Computed values

compound; symmetry; case; method; remark; result; measured
orthorhombic LaGaOS2; Pbcm; -; vdW-DF3-opt2; -; "computed largest eigenvalue gap in the neighborhood of the Fermi level 2.035 eV; computed E_gap (HOMO-LUMO) 2.035 eV"; band gap 3.0 eV (diffuse reflectance)
Cd5STeSe3; Cm; -; PET-MAD-S 1.6 (machine-learned potential); -; bulk modulus B0 58 GPa; -
tetragonal MgY2Pd3Al4; P-4m2; -; r2SCAN; -; DOS near EF (about ±0.4 eV) 0.552 states/eV per atom; -
monoclinic WMo3P6As2; Cm; neutral W antisite on the As site (WAs) (next to 3 Mo and 1 P), vs. pure elements, 36 atoms/cell; r2SCAN; -; energy of formation 3.65 eV; -
orthorhombic ordered HfS0.5Se1.5; Pmn21; isolated sheet, 1L nanosheet; r²SCAN+D3(BJ); -; computed bandgap energy 1.00 eV; bulk HfS0.5Se1.5 (alloy, P-3m1): band gap 1.35 eV (300 K, optical absorption edge)
orthorhombic Pt3Ge2; Cmcm; Zr substitutional on Pt (ZrPt) (10-fold site), 1/18 substitution; r2SCAN; -; DOS near EF (about ±0.4 eV) 0.360 states/eV per atom; -
tetragonal Li2InGaS4; I-4; Ge substitutional on In (GeIn), 1/4 substitution; r²SCAN+D3(BJ)-ATM; -; ΔE_sub 2.13 eV; -
triclinic Al7As2Sb5; P1; neutral As antisite on the Sb site (AsSb) (site 2 of 5), 42-site supercell; r2SCAN; -; "average outward breathing displacement of the defect's nearest neighbours -0.147 Å; largest displacement of a host atom 0.172 Å"; -
HfTe3; P21/m; S substituting for Te (site 1 of 3), 1 in 24; r²SCAN+D3(BJ); -; ΔE_sub -0.81 eV; -
rhombohedral KNaSn2Cl6; R3; neutral Na antisite on the Sn site (NaSn) (3-fold site), vs. pure elements, 30 atoms/cell; r2SCAN; doubtful: it includes the strain energy of another functional's geometry; energy of formation -1.52 eV; -
orthorhombic Au3In3Sn2; Pmm2; -; r2SCAN; doubtful: it includes the strain energy of another functional's geometry; E_form 0.02 eV per atom; -
trigonal TaSi2; P3112; Fe substitutional on Ta (FeTa), 1/9 substitution; SCAN+rVV10; -; DOS near EF (about ±0.4 eV) 0.290 states/eV per atom; -
hexagonal Mg3La3PdAu2; P-62m; -; HISS; -; DOS near EF (about ±0.2 eV) 0.728 states/eV per atom; -
Cd5ZnTe6; P31m; -; HSEsol; -; computed min. direct gap 1.494 eV; -
cubic Rb2CdZnF6; Fm-3m; Hg substitutional on Cd (HgCd), 1/4 substitution; HSE06; -; "computed largest eigenvalue gap in the neighborhood of the Fermi level 4.633 eV; computed E_gap (HOMO-LUMO) 4.633 eV"; -
rhombohedral InBiTe2(11-20) surface; R3m; 11.0 Å thick layer; LDA; -; valence band maximum below the vacuum level 4.56 eV; -